DFT results

formula & space group & case & method & remark & result & lab value \\
\hline
CuAu₂Co & C2/m & at 6 GPa & DFT (PBE) & - & average DOS within approximately ±0.2 eV of the Fermi level 0.924 states/eV per atom; spin polarization near EF -70.06 %; highest spin magnetic moment among all atomic sites 1.670 Bohr magnetons & - \\
SnNbTe₄ & - & sheet & DFT (PBE) & - & average DOS within approximately ±0.2 eV of the Fermi level 0.345 states/eV per atom & - \\
SnCu₂Ag & Fm3̄m & +4.5% biaxial strain in the (111) plane, other dimensions held & PBE+D3(BJ) & - & average DOS within approximately ±0.2 eV of the Fermi level 0.252 states/eV per atom; average Fermi velocity 10.37 10⁵ m/s & - \\
IrNi3Si2 & P-3m1 & - & DFT (PBEsol) & - & average DOS within approximately ±0.2 eV of the Fermi level 0.407 states/eV per atom & - \\
Sr₂Ag₂AsBi & P6̄m2 & - & DFT (PBEsol) & doubtful & average DOS within approximately ±0.2 eV of the Fermi level 0.059 states/eV per atom & - \\
TaWS2Te2 & Cm & +1% uniaxial strain along [010] & rev-vdW-DF2 & - & average DOS within approximately ±0.2 eV of the Fermi level 0.688 states/eV per atom; E(ε) − E(0) 0.941 meV atom⁻¹; uniaxial normal stress (compression negative) 1.480 GPa & - \\
Co₅Y & P6/mmm & -2.25% uniaxial strain along [0001] & DFT (PBEsol) & - & average DOS within approximately ±0.2 eV of the Fermi level 1.615 states/eV per atom; spin polarization near EF -73.99 %; highest spin magnetic moment among all atomic sites 1.469 Bohr magnetons; uniaxial normal stress (compression negative) -4.931 GPa & unstrained Co5Y (P6/mmm): ordered moment 1.48 μB (for Co, 290 K, neutron powder diffraction) \\
TiIr2PtSi4 & Pm & -2% uniaxial strain along [010] & optB88-vdW & - & average DOS within approximately ±0.2 eV of the Fermi level 0.472 states/eV per atom & - \\
Ge₂Ga₂Te₅ & P3̄m1 & - & RPBE & doubtful & average DOS within approximately ±0.2 eV of the Fermi level 0.346 states/eV per atom & - \\
WC-type MoP & - & -0.8% biaxial strain in the (0001) plane & DFT (PBE) & - & average DOS within approximately ±0.2 eV of the Fermi level 0.385 states/eV per atom; average Fermi velocity 6.267 10⁵ m/s; E(ε) − E(0) 2.283 meV atom⁻¹; ⟨σ∥⟩ (tension positive) -3.056 GPa & - \\
HgIr₄Mn₂Ge & R3̄m & +3% biaxial strain in the (0001) plane, other dimensions held & DFT-LDA & - & average DOS within approximately ±0.2 eV of the Fermi level 0.651 states/eV per atom; spin polarization near EF 84.20 %; highest spin magnetic moment among all atomic sites 3.413 Bohr magnetons & - \\
AgSb₂Au & Cmmm & - & DFT (PBEsol) & - & average DOS within approximately ±0.2 eV of the Fermi level 0.390 states/eV per atom; average Fermi velocity 12.14 10⁵ m/s & - \\
TaNb2WC4 & Pmm2 & +4.5% biaxial strain in the (001) plane, other dimensions held & DFT (PBEsol) & - & average DOS within approximately ±0.2 eV of the Fermi level 0.724 states/eV per atom; E(ε) − E(0) 100.7 meV atom⁻¹; ⟨σ∥⟩ (tension positive) 29.90 GPa & - \\
TaMo & Cmmm & +1.5% biaxial strain in the (100) plane & DFT (PBE) & - & average DOS within approximately ±0.2 eV of the Fermi level 0.748 states/eV per atom; average Fermi velocity 6.356 10⁵ m/s; E(ε) − E(0) 8.985 meV atom⁻¹; ⟨σ∥⟩ (tension positive) 5.381 GPa & - \\
CuCl₂ & Pnnm & -1% biaxial strain in the (010) plane & DFT-LDA & - & average DOS within approximately ±0.2 eV of the Fermi level 0.959 states/eV per atom; highest spin magnetic moment among all atomic sites 0.000 Bohr magnetons & unstrained CuCl2 (monoclinic layered, C2/m): ordered moment 0.5 μB (for Cu, 2 K, neutron powder diffraction) \\
AlCuAg & Imm2 & +3% uniaxial strain along [001], other dimensions held & DFT (PBEsol) & - & average DOS within approximately ±0.2 eV of the Fermi level 0.248 states/eV per atom; average Fermi velocity 10.81 10⁵ m/s & - \\
Zn₂AuHf₃ & P3̄m1 & +2% uniaxial strain along [0001] & DFT (PBEsol) & - & average DOS within approximately ±0.2 eV of the Fermi level 0.913 states/eV per atom; E(ε) − E(0) 2.447 meV atom⁻¹; uniaxial normal stress (compression negative) 2.216 GPa & - \\
W4CoNi & R-3m & at 9 GPa & r2SCAN meta-GGA & - & average DOS within approximately ±0.2 eV of the Fermi level 0.799 states/eV per atom; spin polarization near EF 2.94 %; highest spin magnetic moment among all atomic sites 1.175 Bohr magnetons & - \\
face-centered cubic Cu & - & - & DFT (PBE) & - & average DOS within approximately ±0.2 eV of the Fermi level 0.304 states/eV per atom; average Fermi velocity 10.90 10⁵ m/s; G_VRH 50.79 GPa; E_Hill 135.9 GPa; Hill-averaged Poisson ratio 0.338; longitudinal wave speed cL in a polycrystal 4.849 km/s & shear modulus 48.3 GPa (fcc), Young's modulus 125 GPa (fcc), Poisson's ratio 0.343 (rolled), longitudinal speed of sound 4660 m/s (ultrasonic) \\
CuCa₂SbO₄ & P4/mmm & - & DFT (PBE) & - & average DOS within approximately ±0.2 eV of the Fermi level 0.222 states/eV per atom & - \\
NiPdPtFe & Pmmm & +1.2% biaxial strain in the (100) plane & DFT (PBEsol) & - & average DOS within approximately ±0.2 eV of the Fermi level 0.881 states/eV per atom; spin polarization near EF -56.28 %; highest spin magnetic moment among all atomic sites 3.133 Bohr magnetons; E(ε) − E(0) 2.781 meV atom⁻¹; ⟨σ∥⟩ (tension positive) 2.847 GPa & - \\
Al₂NiTa & I4̄m2 & +1% uniaxial strain along [110] & rSCAN & - & average DOS within approximately ±0.2 eV of the Fermi level 0.717 states/eV per atom; average Fermi velocity 3.350 10⁵ m/s & - \\
MoZrC₂ & P4/mmm & +2.25% uniaxial strain along [001] & r2SCAN meta-GGA & - & average DOS within approximately ±0.2 eV of the Fermi level 0.405 states/eV per atom; average Fermi velocity 6.535 10⁵ m/s & - \\
LaS & Fm-3m & on the lattice of LuS & WC & - & average DOS within approximately ±0.2 eV of the Fermi level 0.421 states/eV per atom; average Fermi velocity 8.772 10⁵ m/s & - \\
InCdNb₆ & Pm3̄ & - & DFT (PBEsol) & - & average DOS within approximately ±0.2 eV of the Fermi level 1.521 states/eV per atom & - \\
TaZrPb₂O₆ & P4/mmm & -1.5% biaxial strain in the (001) plane & DFT (PBEsol) & - & average DOS within approximately ±0.2 eV of the Fermi level 0.425 states/eV per atom; E(ε) − E(0) 8.278 meV atom⁻¹; ⟨σ∥⟩ (tension positive) -6.224 GPa & - \\
ordered Zr₀.₂₅Hf₀.₇₅N & Cmmm & - & DFT (PBE) & - & average DOS within approximately ±0.2 eV of the Fermi level 0.306 states/eV per atom & - \\
Cs₃Sb & P6₃/mmc & - & r²SCAN+D4 & doubtful & average DOS within approximately ±0.2 eV of the Fermi level 0.141 states/eV per atom & - \\
NiAg & R-3m & - & MS2 & doubtful & average DOS within approximately ±0.2 eV of the Fermi level 1.001 states/eV per atom & - \\
HfZrNi2Si4 & Pm & -0.75% biaxial strain in the (001) plane & DFT (PBEsol) & - & average DOS within approximately ±0.2 eV of the Fermi level 0.268 states/eV per atom; E(ε) − E(0) 1.343 meV atom⁻¹; ⟨σ∥⟩ (tension positive) -1.978 GPa & - \\
TaCu & P-6m2 & - & DFT-LDA & - & average DOS within approximately ±0.2 eV of the Fermi level 0.614 states/eV per atom; average Fermi velocity 4.893 10⁵ m/s; G_VRH 53.18 GPa; E_Hill 145.9 GPa; elastic stiffness c11 265.6 GPa; elastic stiffness c12 205.1 GPa & - \\
GeGa₂Te₄ & R3̄m & +2.4% biaxial strain in the (0001) plane & DFT-LDA & - & average DOS within approximately ±0.2 eV of the Fermi level 0.430 states/eV per atom; ⟨σ∥⟩ (tension positive) 1.534 GPa & - \\